We ran DFT-r2SCAN on Ti8Fe2ZnCd [I4/mmm] and found that its calculated band gap is 0.00 eV.
Experimentally, MgSnN2 (alloy, Fm-3m) has a band gap of 2.3 eV. We ran DFT (LDA) on MgSnN2 [I-42d, no. 122] and found that its calculated band gap is 1.21 eV.
When W2V3 [Fmmm, no. 69] (using the Ta2V3 cell parameters) is calculated with DFT-r2SCAN, the calculated band gap is 0.00 eV.
We ran WC on ScAl2N3 [I-4m2, no. 119] and found that its calculated band gap is 2.30 eV.
When Ba3CaFe2Se9 [P3m1] is calculated with DFT (LDA) (remark: not the ground state), the calculated band gap is 0.00 eV.
We ran MN12-SX on AgBi3S6 [P-1, no. 2] and found that its calculated band gap is 0.00 eV.
We ran DFT-HSE06 on Sr6SSe3Te2 [C2/m, no. 12] (using the Ba6SSe3Te2 cell parameters) and found that its calculated band gap is 2.86 eV.
In experiments on SrCu2O2 (I41/amd), the optical gap is 3.34 eV (at an unstated temperature, by spectroscopic ellipsometry, on a polycrystal). When SrCu2O2 [I4_1/amd, no. 141] is calculated with B1WC, the calculated band gap is 3.09 eV.
When RbCsSc2S4 [P-6m2, no. 187] is calculated with MN12-SX, the calculated band gap is 2.71 eV.
When Ti2Al [P6_3/mmc, no. 194] is calculated with HISS, the calculated band gap is 0.00 eV.
When TiAs2O6Br2 [P-3, no. 147] is calculated with DFT (LDA) (remark: doubtful: the cells may differ in a second way, such as a distortion that only some of them made, so their differences needn't come from the stated change), the calculated band gap is 1.18 eV.
As measured, BS (R-3m) has a band gap of 3.1 eV (rhombohedral layered r-BS, powder, 300 K, UV-visible absorption spectroscopy). We ran HSE06+D3(BJ) on rhombohedral BS and found that its calculated band gap is 2.91 eV.
Experimentally, WO2Cl2 (Cc) has a band gap of 2.8 eV (UV-vis diffuse reflectance). When WO2Cl2 [Cmcm] is calculated with HSEsol, the calculated band gap is 3.48 eV.
We ran DFT-HSE06 on Ta2HfC2Si [I4mm, no. 107] and found that its calculated band gap is 0.00 eV.
We ran HLE16 on Ga3B4P7 [I-4m2, no. 119] and found that its calculated band gap is 1.22 eV.
When Sc2NbSiO7 [Cm] (on the lattice of Sc2NbVO7) is calculated with AM05+U (remark: doubtful: a missing or small moment may come from starting with too little spin, or none), the calculated band gap is 0.00 eV.